Task: estimate the hybrid DFT (HSE06) result for TaMn4Ru (space group F-43m).
Answer: volume per atom 12.0 A^3/atom

Q: What does GFN1-xTB (tight binding) give for Si-III (-2.4% biaxial strain in the (001) plane)?
A: The volume per atom is 19.5 A^3/atom.
As measured, unstrained Si (Ia-3) has a volume of 18.26 Å³/atom (diffraction).

Task: estimate the DFT (r2SCAN) result for InGa6P5As2 (space group R3m).
Answer: volume per atom 21.7 A^3/atom

Q: What does DFT (r2SCAN) give for V5Ni (space group P2/m) (+1.5% biaxial strain in the (001) plane)?
A: The volume per atom is 12.9 A^3/atom.

Task: estimate the hybrid DFT (HSE06) result for SrMgGe (space group Pnma).
Answer: volume per atom 25.9 A^3/atom

Q: What does DFT (PBEsol) give for ordered Cs0.5Li0.5S (space group Imm2)?
A: The volume per atom is 35.2 A^3/atom.

Q: What does hybrid DFT (HSE06) give for Sc2Co5NiB4 (space group Cmmm)?
A: The volume per atom is 10.0 A^3/atom.

Q: What does HSE12s give for Ca2La4CoNi3 (space group Cm)?
A: The volume per atom is 26.9 A^3/atom.